Compound & Space group & Case & Method & V/N [Å³/atom] & experiment \\
\hline
Bi1 Mn2 O6 Sc1 & R3 & +2.4% uniaxial strain along [0001] & DFT-PBEsol & 11.5 & - \\
zinc-blende lead selenide & - & - & PBE+U & 40.9 & PbSe (Fm-3m): volume 28.45 Å³/atom (120 K, diffraction) \\
Al4 As4 In3 P3 & R3m & at 1.5 GPa & PET-OMAD-S+D3(BJ) (machine-learned potential) & 22.8 & - \\
MgAgAs-type TiPtGe & - & -1% biaxial strain in the (111) plane & DFT-PBEsol & 17.1 & - \\